[GFN1-xTB (tight binding)] Sn2GeSi (space group Pm, no. 6): average volume per atom = 28 Å³ per atom
[PBE+D4] anticotunnite Na2S: average volume per atom = 21 Å³ per atom; vs expt.: Na2S (Fm-3m): volume = 23.39 Å³/atom (diffraction)
[r²SCAN] Na2MnN2 (space group P-3m1): average volume per atom = 14 Å³ per atom
[rigid-ion Morse (force field)] perovskite BaSnO3, -0.5% uniaxial strain along [001]: average volume per atom = 14 Å³ per atom; vs expt.: unstrained BaSnO3 (Pm-3m): volume = 13.87 Å³/atom (diffraction)